Simulation summary

| Formula | Symmetry | Functional | Result | experiment |
|---|---|---|---|---|
| orthorhombic CdSrNa2As2 | Pmc21 | HSE06 hybrid DFT | calculated E_gap 0.72 eV | - |
| orthorhombic Zn4Si2O7(OH)2·H2O | Imm2 | DFT (PBE) | enthalpy of formation -1.72 eV per atom | formation enthalpy -3865 kJ/mol for Zn4Si2H4O10 (298.15 K, melt solution calorimetry) |
| rhombohedral Pb2TlSbTe4 | R3m | rev-vdW-DF2 | net magnetization 0.00 μB/atom | - |
| Cs2CdCoO4 | P21/m | r2SCAN+U | net magnetization 0.00 μB/atom | - |